Simulation summary

Crystal	Symmetry	Case	Theory	Remark	Result	lab value
antiperovskite Ca₃SnO	Pm3̄m	-	DFT (PBEsol)	-	Voigt–Reuss–Hill shear modulus 50.06 GPa; polycrystalline Young's modulus (Hill) 117.4 GPa; elastic constant C11 118.6 GPa; elastic constant C12 30.42 GPa; elastic constant C44 54.50 GPa	-
ZrHfSi₂	P2₁/m	-	DFT (PBEsol)	-	cell volume per atom 17.0 Å³/atom	-
hcp Ag	P6₃/mmc	under biaxial strain of -0.75% in the (112̄0) plane	EAM (force field)	-	cell volume per atom 17.1 Å³/atom	unstrained Ag (P63/mmc): volume 17.81 Å³/atom (diffraction)
VSeTe	P6̄m2	P6̄m2 ordered phase, 30% dissimilar pairs	PBE+D3(BJ)	-	cell volume per atom 21.3 Å³/atom	-
WHfO₄	Cmmm	-	PET-OMat-S (machine-learned potential)	doubtful: it relaxed to a cell whose proportions differ from the given one's by over 8%	cell volume per atom 12.6 Å³/atom	-
MgZnO₂	R3̄m	under uniaxial strain of -0.5% in the [112̄0] direction	MACE-MPA-0 (machine-learned potential)	-	energy relative to the unstrained structure 0.176 meV atom⁻¹; uniaxial tensile stress (negative in compression) -1.145 GPa	-
InAlO₃	R3c	under biaxial strain of +3% in the (0001) plane	DFT (PBE)	-	calculated direct band gap 1.947 eV	-
SnGe₃SeTe₃	Cm	under biaxial strain of +1% in the (001) plane	AM05	doubtful	CBM effective mass 0.22 mₑ	-
AlInB₂Sb₄	P4̄m2	under biaxial strain of -1% in the (110) plane	PET-OMat-S (machine-learned potential)	-	cell volume per atom 25.0 Å³/atom	-
HfTiTaN3	P3m1	-	DFT (PBE)	-	mean density of states in a window of roughly ±0.2 eV centred on E_F 0.391 states/eV per atom	-
BaTiO3	P63/mmc	-	HSE03	-	calculated bandgap 2.85 eV	BaTiO3 (perovskite): band gap 3.2 eV (approximate, undoped)
GaTe	-	freestanding sheet, biaxial strain ε_∥ = +3%	r2SCAN meta-GGA	-	energy relative to the unstrained structure 14.61 meV atom⁻¹; mean in-plane stress (σ_xx + σ_yy)/2 (negative in compression) 2.150 N/m	-